Calculated properties

Within HSE06 hybrid DFT, Sb3NbO7 [C2221] is found to have a calculated min. direct gap of 2.173 eV and a directionally averaged hole effective mass (harmonic mean) of 0.894 m_e.

Within DFT-LDA, ordered Cd0.5Zn0.5S0.5Se0.5 [P63mc] is found to have a calculated min. direct gap of 0.866 eV. Experimentally, Cd0.5Zn0.5S0.5Se0.5 (wurtzite, P63mc) has a band gap of 2.43 eV (film, 300 K, optical transmission).

Within WC, TlPbI2Br [Pmmm] (at 1 GPa) is found to have a calculated min. direct gap of 1.261 eV.

Within MS1, ordered Mg0.5Cd0.5S [P3m1] (+2% biaxial strain in the (10-10) plane) is found to have a calculated min. direct gap of 2.350 eV.

Within DD-r²SCANH, SbNO2F6 [Cmmm] (at 4 GPa) is found to have a calculated min. direct gap of 9.781 eV and a median ħω of optical transitions of 18.43 eV.

GaAl2PAs2 [Imm2] (-3% biaxial strain in the (100) plane) was studied in GW (G0W0@PBEsol), where its calculated min. direct gap equals 2.148 eV.

K2MgI4 [Cmmm] was studied in HSE06 hybrid DFT, where its calculated min. direct gap equals 4.191 eV.

Within HSE06 hybrid DFT, LaTaN2O [Fmmm] (started as Fmmm) is found to have a calculated min. direct gap of 1.646 eV and a median ħω of optical transitions of 6.018 eV. In experiments on LaTaN2O (alloy, Imma), the band gap is 2.0 eV (optical measurement).

AgAlGeS4 [I-4] (-2% uniaxial strain along [001]) was studied in DFT (PBEsol), where its calculated min. direct gap equals 2.239 eV.

C2H2Cl4 [P21/c] (at 1 GPa) was studied in MS1, where its calculated min. direct gap equals 5.872 eV.

Within N12-SX, Rb2Al2BiAsH2 [Pm] is found to have a calculated min. direct gap of 1.968 eV.

BeCd5O6 [P3m1] was studied in MS0, where its calculated min. direct gap equals 0.307 eV.

C18Br6 [Fdd2] (at 3 GPa) was studied in evGW@r²SCAN, where its calculated min. direct gap equals 2.618 eV.

BaAl2HfO6 [R-3] was studied in HSE06 hybrid DFT, where its calculated min. direct gap equals 5.632 eV and its median ħω of optical transitions equals 12.46 eV.

stillwellite-type CaBPO5 was studied in optB88-vdW, where its calculated min. direct gap equals 5.577 eV.

Within HSE06 hybrid DFT, Pb4CdS2Te3 [Cm] (at 2 GPa) is found to have a calculated min. direct gap of 1.112 eV.

SnGeSc4Se8 [R3m] was studied in HSE06 hybrid DFT, where its calculated min. direct gap equals 1.449 eV and its median ħω of optical transitions equals 3.719 eV.

SnZrBr6 [C2/m] was studied in DSH, where its calculated min. direct gap equals 3.352 eV.

Within DFT-LDA, C30H12O4 [P-1] (at 8 GPa) is found to have a calculated min. direct gap of 1.216 eV. In the lab, C30H12O4 (P-1) shows an optical gap of 2.2 eV (film, UV-vis absorption onset).

CdSnMg2O4 [Pmm2] was studied in MS0 (remark: doubtful: the gap is so narrow that the bands may be crossed or inverted), where its calculated min. direct gap equals 1.426 eV.

ordered In0.75Ga0.25Se [P3m1] was studied in PBEsol+D3(BJ), where its calculated min. direct gap equals 0.289 eV.

Within DFT (PBEsol), ordered CdGe0.5Si0.5N2 [I-42m] (on the lattice of Zn2GeSiN4) is found to have a calculated min. direct gap of 1.333 eV.

Li2Ba2AsBi [P-6m2] (on the lattice of Li2Ba2SbBi) was studied in HSE06 hybrid DFT, where its calculated min. direct gap equals 1.190 eV and its directionally averaged hole effective mass (harmonic mean) equals 0.243 m_e.

C5FeO5 [C2/c] (+1% biaxial strain in the (001) plane) was studied in HISS, where its calculated min. direct gap equals 5.474 eV.

Within TASK, ordered Sr0.5Ca0.5Mg2O3 [C2/m] (+1.5% biaxial strain in the (001) plane, other dimensions held) is found to have a calculated min. direct gap of 5.314 eV.

Within HSE06 hybrid DFT, ordered Sn0.5Ge0.5Bi2Se4 [R3m] is found to have a calculated min. direct gap of 1.012 eV and a median ħω of optical transitions of 2.948 eV.

2H-SnS2 was studied in HSE06 hybrid DFT, where its calculated min. direct gap equals 2.760 eV. Measurements on it find a smallest direct gap of 2.88 eV (optical measurement).

Within HSE03, Pb2AuO2I [R-3m] is found to have a calculated min. direct gap of 2.514 eV.

Within vdW-DF2, ZnBr3 [C2] (remark: doubtful: it relaxed to a cell whose proportions differ from the given one's by over 8%) is found to have a calculated min. direct gap of 1.692 eV.

Within HSE06 hybrid DFT, PbMgF4 [Cmcm] (on the lattice of BaMgF4) is found to have a calculated min. direct gap of 6.667 eV.

LiAuH2S2 [Pm] was studied in GW (G0W0@PBE), where its calculated min. direct gap equals 1.644 eV.

C2As4O4Se3 [C2/c] was studied in HSE06+D3, where its calculated min. direct gap equals 1.572 eV.